DFT results

At the SevenNet-l3i5+D3(BJ) (machine-learned potential) level, CsHgSb (space group P63/mmc) shows a C44 of 8.96 GPa, a Poisson's ratio (Voigt–Reuss–Hill average) of 0.290, a longitudinal acoustic velocity (polycrystalline average) of 2.396 km/s, a shear sound speed (polycrystalline) of 1.303 km/s and a Debye temperature ΘD from the average sound velocity of 128.2 K.
At the GFN1-xTB (tight binding) level, AlGa₃In₂P₆ (space group No. 156) shows a C44 of 26.13 GPa, a Poisson's ratio (Voigt–Reuss–Hill average) of 0.299, a Vickers hardness HV from an empirical formula of 4.955 GPa, a longitudinal acoustic velocity (polycrystalline average) of 5.444 km/s, a shear sound speed (polycrystalline) of 2.914 km/s and a Debye temperature ΘD from the average sound velocity of 339.1 K.
According to MACE-MPA-0 (machine-learned potential), ZrVN2 (space group R-3m) has a C44 of 107.7 GPa, a Poisson's ratio (Voigt–Reuss–Hill average) of 0.307, a longitudinal acoustic velocity (polycrystalline average) of 7.225 km/s, a shear sound speed (polycrystalline) of 3.813 km/s and a Debye temperature ΘD from the average sound velocity of 581.6 K.
According to PET-OMat-S (machine-learned potential), Sn₄CuPd₃ (space group No. 164) has a C44 of 47.42 GPa, a Poisson's ratio (Voigt–Reuss–Hill average) of 0.396, a longitudinal acoustic velocity (polycrystalline average) of 3.628 km/s, a shear sound speed (polycrystalline) of 1.505 km/s and a Debye temperature ΘD from the average sound velocity of 185.6 K.
According to PET-OMat-S (machine-learned potential), InBNP (space group No. 160) has a C44 of 44.04 GPa.
At the MACE-MPA-0 (machine-learned potential) level, Al₂Os₆C (space group No. 123) shows a C44 of 84.56 GPa, a Poisson's ratio (Voigt–Reuss–Hill average) of 0.387, a longitudinal acoustic velocity (polycrystalline average) of 4.803 km/s, a shear sound speed (polycrystalline) of 2.064 km/s and a Debye temperature ΘD from the average sound velocity of 290.7 K.
At the PET-OMat-S (machine-learned potential) level, NbP (space group P-6m2) shows a C44 of 174.1 GPa, a Poisson's ratio (Voigt–Reuss–Hill average) of 0.239, a longitudinal acoustic velocity (polycrystalline average) of 7.303 km/s, a shear sound speed (polycrystalline) of 4.275 km/s and a Debye temperature ΘD from the average sound velocity of 557.6 K.
At the SevenNet-l3i5 (machine-learned potential) level, HfGeO₄ (hafnium germanate) (space group No. 119) shows a C44 of 44.21 GPa, a Poisson's ratio (Voigt–Reuss–Hill average) of 0.351, a longitudinal acoustic velocity (polycrystalline average) of 5.909 km/s, a shear sound speed (polycrystalline) of 2.833 km/s and a Debye temperature ΘD from the average sound velocity of 407.1 K.
At the DFT-PBE level, Ru₃W (space group No. 221) (keeping the NbRu₃ lattice) shows a C44 of 208.3 GPa, a Poisson's ratio (Voigt–Reuss–Hill average) of 0.266, a longitudinal acoustic velocity (polycrystalline average) of 5.985 km/s, a shear sound speed (polycrystalline) of 3.379 km/s and a Debye temperature ΘD from the average sound velocity of 455.6 K.
According to MACE-MPA-0 (machine-learned potential), ZrGeN₂ (space group No. 123) has a C44 of 17.02 GPa, a Poisson's ratio (Voigt–Reuss–Hill average) of 0.354, a longitudinal acoustic velocity (polycrystalline average) of 5.772 km/s, a shear sound speed (polycrystalline) of 2.742 km/s and a Debye temperature ΘD from the average sound velocity of 398.2 K.
According to SevenNet-l3i5 (machine-learned potential), Fe₂RuBiO₆ (space group No. 146) has a C44 of 39.29 GPa.
According to SevenNet-l3i5+D3(BJ) (machine-learned potential), ordered GaTe₀.₂₅Se₀.₅S₀.₂₅ (space group No. 156) has a C44 of 5.40 GPa.
According to PET-OMat-S (machine-learned potential), Al₂TaTi (space group No. 123) has a C44 of 113.5 GPa, a Poisson's ratio (Voigt–Reuss–Hill average) of 0.273, a longitudinal acoustic velocity (polycrystalline average) of 5.574 km/s, a shear sound speed (polycrystalline) of 3.114 km/s and a Debye temperature ΘD from the average sound velocity of 405.3 K.
According to MACE-MPA-0 (machine-learned potential), AlNO₄ (space group No. 82) has a C44 of 31.88 GPa, a Poisson's ratio (Voigt–Reuss–Hill average) of 0.290, a longitudinal acoustic velocity (polycrystalline average) of 6.502 km/s, a shear sound speed (polycrystalline) of 3.537 km/s and a Debye temperature ΘD from the average sound velocity of 522.8 K.
At the MACE-MPA-0 (machine-learned potential) level, ZrTaNb4N6 (space group P3m1) shows a C44 of 116.4 GPa, a Poisson's ratio (Voigt–Reuss–Hill average) of 0.312, a longitudinal acoustic velocity (polycrystalline average) of 8.096 km/s, a shear sound speed (polycrystalline) of 4.235 km/s and a Debye temperature ΘD from the average sound velocity of 631.8 K.
According to MACE-MPA-0 (machine-learned potential), Al₃Hf₄C₆ (space group No. 194) has a C44 of 151.2 GPa, a Poisson's ratio (Voigt–Reuss–Hill average) of 0.234, a longitudinal acoustic velocity (polycrystalline average) of 6.927 km/s, a shear sound speed (polycrystalline) of 4.082 km/s and a Debye temperature ΘD from the average sound velocity of 586.9 K.
At the DFT-PBE level, WNi (space group No. 166) shows a C44 of 81.56 GPa.
According to PET-MAD-S 1.6 (machine-learned potential), Ti₄Hf₃N₇ (space group No. 166) has a C44 of 185.0 GPa, a Poisson's ratio (Voigt–Reuss–Hill average) of 0.253, a longitudinal acoustic velocity (polycrystalline average) of 6.836 km/s, a shear sound speed (polycrystalline) of 3.929 km/s and a Debye temperature ΘD from the average sound velocity of 594.4 K.
According to PET-OMat-S (machine-learned potential), CrMoSr₂O₆ (space group No. 123) (remark: not the ground state) has a C44 of 76.19 GPa, a Poisson's ratio (Voigt–Reuss–Hill average) of 0.258, a longitudinal acoustic velocity (polycrystalline average) of 7.001 km/s, a shear sound speed (polycrystalline) of 4.001 km/s and a Debye temperature ΘD from the average sound velocity of 567.6 K.
Experiment gives Au (Fm-3m) a transverse speed of sound of 1.2 km/s (approximate). Experiment gives Au (cubic, Fm-3m) a longitudinal speed of sound of 3.355 km/s (0 K). Experiment gives Au (phase not stated) a Poisson's ratio of 0.42 (rolled, annealed) and a Debye temperature of 173 K (120 K, calorimetric, fitted to entropy at T). At the EAM (force field) level, hcp gold shows a C44 of 21.73 GPa, a Poisson's ratio (Voigt–Reuss–Hill average) of 0.419, a longitudinal acoustic velocity (polycrystalline average) of 3.259 km/s, a shear sound speed (polycrystalline) of 1.218 km/s and a Debye temperature ΘD from the average sound velocity of 159.9 K.
According to DFT-r2SCAN, ordered GaP₀.₂₅As₀.₅Sb₀.₂₅ (space group No. 156) has a C44 of 35.65 GPa, a Poisson's ratio (Voigt–Reuss–Hill average) of 0.239, a Vickers hardness HV from an empirical formula of 6.491 GPa, a longitudinal acoustic velocity (polycrystalline average) of 4.944 km/s, a shear sound speed (polycrystalline) of 2.897 km/s and a Debye temperature ΘD from the average sound velocity of 333.6 K.
At the PET-OMat-S (machine-learned potential) level, GaNi₂CaSi (space group No. 107) shows a C44 of 42.56 GPa.
In the lab, Pt (Fm-3m) shows a C44 of 73.4 GPa (single crystal, 300 K, inelastic X-ray scattering), a Poisson's ratio of 0.38 (fcc, commercial purity), a longitudinal speed of sound of 4.15 km/s, a transverse speed of sound of 1730 m/s (293 K) and a Debye temperature of 220 K (fcc). At the DFT-r2SCAN level, face-centered cubic platinum shows a C44 of 61.20 GPa, a Poisson's ratio (Voigt–Reuss–Hill average) of 0.407, a longitudinal acoustic velocity (polycrystalline average) of 4.051 km/s, a shear sound speed (polycrystalline) of 1.606 km/s and a Debye temperature ΘD from the average sound velocity of 218.1 K.
At the PET-MAD-S 1.6 (machine-learned potential) level, Al₂CuCd (space group No. 164) shows a C44 of 13.50 GPa, a Poisson's ratio (Voigt–Reuss–Hill average) of 0.320, a longitudinal acoustic velocity (polycrystalline average) of 4.627 km/s, a shear sound speed (polycrystalline) of 2.379 km/s and a Debye temperature ΘD from the average sound velocity of 299.2 K.